Simulation summary

formula & symmetry & functional & remark & incompressibility [GPa] & experiment \\
\hline
BaRaTe6 & P-4 & PBEsol+SOC & - & 31 & - \\
Ba2ZrSnN4 & No. 82 & DFT-PBEsol & - & 82 & - \\
Sn5Ge4Si & No. 44 & GFN1-xTB (tight binding) & - & 65 & - \\
AgIr2CuAl4 & No. 99 & DFT-PBEsol & - & 162 & - \\
ZrTi2N3 & No. 187 & DFT-PBEsol & - & 278 & - \\
ScAuAg & No. 107 & DFT-PBEsol & - & 121 & - \\
BaIrNiGa & R3m & MACE-MPA-0 (machine-learned potential) & - & 73 & - \\
lanthanum niobate (LaNbO4) & No. 13 & PET-OMAD-S (machine-learned potential) & - & 110 & LaNbO4 (C2/c): bulk modulus = 111 GPa (high-pressure study to 3.3 GPa) \\
CdHgZn4Se6 & P3m1 & Stillinger-Weber (force field) & - & 62 & - \\
Hf4Ir4Bi3Sb & No. 215 & MACE-MPA-0 (machine-learned potential) & - & 149 & - \\
TaNb3Mo4 & No. 47 & HISS & - & 247 & - \\
AlGaP2Te6Se2 & No. 1 & PET-OMat-S (machine-learned potential) & - & 13 & - \\
Mn3Ni & No. 221 & DFT-PBEsol & doubtful & 297 & - \\
BaSr5SPo3Te2 & Cm & PET-MAD-S 1.6 (machine-learned potential) & - & 35 & - \\
Zn5Se2S2Te & No. 44 & PET-OMAD-S+D3(BJ) (machine-learned potential) & - & 69 & - \\
Na2HgBr4 & No. 65 & DFT-PBEsol & - & 14 & - \\
Ti2PdIn & No. 123 & DFT-PBEsol & - & 138 & - \\
ScPdAuZn & F-43m & DFT-PBEsol & - & 134 & - \\
CdZn3Se2Te2 & No. 8 & PET-MAD-S 1.6+D3(BJ) (machine-learned potential) & - & 52 & - \\
TiNbW2N4 & Amm2 & DFT-PBEsol & - & 362 & - \\
Ca2GeAl & Cmcm & PET-OMAD-S (machine-learned potential) & - & 47 & - \\
YZrSnC & P-6m2 & PET-OMAD-S (machine-learned potential) & - & 102 & - \\
Zr4NiCu & No. 123 & MACE-MPA-0 (machine-learned potential) & - & 118 & - \\
Mg2LaCu2 & No. 139 & DFT-PBEsol & - & 60 & - \\